1. MnN (I4/mmm): PBEsol lattice constant a 2.904 Å, lattice constant c 4.043 Å, density 6.718 g/cm³, mean distance to the nearest neighbour 2.021 Å, shortest distance from N to its first shell of neighbours 2.021 Å, longest distance from N to its first shell of neighbours 2.053 Å; vs measured: a = 2.994, c = 4.175 Å (synchrotron powder X-ray diffraction)
2. Se2Te4Ti2Zr (P3m1): r²SCAN+rVV10 calculated band gap 0.00 eV
3. rhombohedral S (R-3), at a pressure of 1.5 GPa: evGW0@r²SCAN calculated smallest direct gap 3.817 eV
4. Ir8Re (I4/mmm): PBEsol volume 14.1 Å³ per atom
5. AsCdI (P21/m): HSE06+D3(BJ) density of states within about 0.2 eV of the Fermi level 0.126 states/eV per atom
6. H2Na2Te (C2/c): HLE17 calculated smallest direct gap 3.785 eV
7. HfNi2Ru4Zn (Amm2), biaxial ε_∥ = -0.75%, (001) plane: AM05 density of states within about 0.2 eV of the Fermi level 0.935 states/eV per atom
8. AuNbPd2 (R-3m), at the lattice parameters of VPd2Au: PET-MAD-S 1.6 (machine-learned potential) bulk modulus 187 GPa
9. Ba3GeO (Pm-3m): r2SCAN longitudinal speed of sound in a polycrystal 3.840 km/s, transverse speed of sound in a polycrystal 2.275 km/s, elastic Debye temperature 238.7 K
10. In5N4P (I-4m2): vdW-DF2 density of states within about 0.2 eV of the Fermi level 0.131 states/eV per atom
11. Ti4PbSiN2 (P2/m): PET-OMAD-S (machine-learned potential) shear modulus (Hill average) 59.57 GPa, Young's modulus (Hill average) 157.5 GPa, Poisson's ratio (Hill average) 0.322, longitudinal speed of sound in a polycrystal 5.708 km/s, transverse speed of sound in a polycrystal 2.923 km/s, elastic Debye temperature 409.0 K
12. Al3As3Ga4P4 (R3m): PBEsol hole mass (harmonic mean over directions) 0.234 m_e
13. C2Cr2Hf (R-3m): PBEsol calculated band gap 0.00 eV
14. F2H4MnO2 (C2/m), at the lattice parameters of H4CuO2F2: MS-PBEl largest spin moment on one atom 4.594 μB, median energy of the optical transitions 14.36 eV
15. powellite (CaMoO4): r2SCAN hole mass (harmonic mean over directions) 2.155 m_e
16. O6SnV2 (C2/c): PBEsol volume 11.2 Å³ per atom